Zr₆CoAs₂ [#189], compare: mixture
functional: GGA-PBEsol
volume in PBEsol: 18.74 Å³ per atom
formation energy in PBEsol: -0.795 eV per atom

Zr₄CN₃ [#166], compare: mixture
functional: GGA-PBEsol
volume in PBEsol: 12.04 Å³ per atom
formation energy in PBEsol: -1.700 eV per atom

GaZr4N3 [P63/mmc], compare: mixture
functional: GGA-PBEsol
volume in PBEsol: 13.76 Å³ per atom
formation energy in PBEsol: -1.617 eV per atom

ordered Cd₀.₅Zn₀.₅Te [#122], compare: elements
functional: GGA-PBEsol
volume in PBEsol: 30.84 Å³ per atom
formation energy in PBEsol: -0.390 eV per atom

PoO₂ [#225], compare: elements
functional: GGA-PBEsol
volume in PBEsol: 13.47 Å³ per atom
formation energy in PBEsol: -1.077 eV per atom
measured: volume 15.33 Å³/atom (diffraction), formation enthalpy -252 kJ/mol (cubic, 298.15 K)

Bi₂Fe₄O₉ [#55], compare: mixture
functional: GGA-PBEsol
volume in PBEsol: 13.22 Å³ per atom
formation energy in PBEsol: -1.267 eV per atom
largest moment on an atom in PBEsol: 3.44 μB
measured: volume 13.43 Å³/atom (diffraction)

Y4Si3 [I-43d], compare: mixture
functional: GGA-PBEsol
volume in PBEsol: 23.34 Å³ per atom
formation energy in PBEsol: -0.791 eV per atom

SrAu₂Ga [#62], compare: mixture
functional: GGA-PBEsol
volume in PBEsol: 21.38 Å³ per atom
formation energy in PBEsol: -0.625 eV per atom

C14 Laves phase KAg₂, compare: elements
functional: GGA-PBEsol
volume in PBEsol: 23.16 Å³ per atom
formation energy in PBEsol: 0.047 eV per atom

Pr2CoAl4Si2 [I4/mmm], compare: mixture
functional: GGA-PBEsol
remark: 4f levels left out
volume in PBEsol: 18.81 Å³ per atom
formation energy in PBEsol: -0.609 eV per atom

Pd7Se2 [P21/c], compare: mixture
functional: GGA-PBEsol
volume in PBEsol: 15.31 Å³ per atom
formation energy in PBEsol: -0.181 eV per atom
measured: volume 15.45 Å³/atom (diffraction)

ZrIrZn [#63], compare: mixture
functional: GGA-PBEsol
volume in PBEsol: 16.68 Å³ per atom
formation energy in PBEsol: -0.716 eV per atom